cubic ordered Mg$_{0.75}$Zn$_{0.25}$O (Pm$\bar{3}$m, No. 221) by HSE06 => theoretical least direct gap 5.29 eV
cubic lithium dysprosium carbide LiDy$_3$C (Pm$\bar{3}$m, No. 221) by r2SCAN+rVV10 => density 6.94 g/cm³, states at Fermi level 1.013 per eV per atom
cubic lithium titanium rhodium arsenide LiTiRhAs (F$\bar{4}$3m, No. 216) by r2SCAN => volume 14.0 Å³ per atom
hexagonal nickel niobium selenide NiNb$_3$Se$_6$ (P6$_3$22, No. 182) by PBE => magnetic moment 0.00 μB per atom
AlSeBr (Pnnm) by HSE06+D3 => theoretical least direct gap 4.05 eV, density 3.76 g/cm³, energy above competing phases 17 meV/atom; vs experiment: AlSeBr (monoclinic, P21/m): density = 2.98 g/cm³
tetragonal cerium magnesium fluoride CeMgF$_6$ (P4$_2$/m, No. 84) by r2SCAN+U => magnetic moment 0.00 μB per atom
tetragonal SiO$_2$ (I4/mcm, No. 140) by HSE06 => formation energy -2.49 eV per atom; vs experiment: SiO2 (alpha, P3121): formation enthalpy = -910.94 kJ/mol (298 K)
InSeI (R3m) by r2SCAN => density 4.96 g/cm³, energy above competing phases 39 meV/atom, cohesive energy 2.71 eV/atom; vs experiment: InSeI (tetragonal, I41/a): density = 4.69 g/cm³ (experimental density, not X-ray)
Fe2As (Amm2) by r2SCAN => density 7.68 g/cm³, cohesive energy 4.02 eV/atom, states at Fermi level 0.476 per eV per atom
cubic Lu-Ni-Zn compound Lu$_7$Ni$_8$Zn$_{14}$ (Fm$\bar{3}$m, No. 225) by r2SCAN => magnetic moment 0.00 μB per atom
tetragonal sodium plutonium fluoride Na$_2$PuF$_8$ (I4/mmm, No. 139) by r2SCAN => density 4.68 g/cm³, energy above competing phases 47 meV/atom, cohesive energy 4.11 eV/atom
monoclinic Mn$_2$As$_2$O$_7$ (C2, No. 5) by r2SCAN+U => volume 12.7 Å³ per atom; vs experiment: Mn2As2O7 (C2/m): volume = 12.57 Å³/atom (295 K, diffraction)